Crystal & Symmetry & Case & Theory & Result & observed \\
\hline
δ′-Ti$_2$N & I4$_1$/amd, no. 141 & +0.8% isotropic strain within the (001) plane & GFN1-xTB (tight binding) & V/N 12 Å^3/atom & unstrained Ti2N (I41/amd): volume 12.58 Å³/atom (diffraction) \\
orthorhombic PbMg$_2$SeTe$_2$ & Imm2, no. 44 & uniaxial [010] strain of +2% & HSE06@PBE & computed band gap E$_g$ 1.8 eV & - \\
Mo4Se5Te3 & P3m1 & +2.4% biaxial strain in the (0001) plane & DFT (LDA) & computed band gap E$_g$ 0.2 eV & - \\
ZnMnTe2 & Pmmm & on the lattice of CdMnTe2 & DFT-PBE & magnetic moment 0.0 Bohr magnetons per atom & - \\
monoclinic TaVS$_5$ & P2$_1$/m, no. 11 & - & DFT-PBEsol & density 3.615 g/cm³; average nearest-neighbor distance ⟨d$_{NN}$⟩ 2.181 Å; unit-cell parameter a 5.793 Å; unit cell dimension b 4.393 Å; lattice parameter c 14.16 Å; conventional unit cell angle β 90.26 ° & - \\
Zr4CAs4 & I4/mmm & -3.6% biaxial strain in the (001) plane & DFT-PBEsol & strain-induced change in total energy 23.76 meV per atom; average in-plane stress (tensile positive) -4.329 GPa & - \\
hexagonal BaSr$_3$Mn$_4$O$_{12}$ & P-6m2, no. 187 & - & PBE+U & max. atomic spin moment m$_s$ 3.000 μ_B & - \\
orthorhombic InNiAu$_2$Sn$_2$ & Immm, no. 71 & - & DFT-PBEsol & V/N 19 Å^3/atom & - \\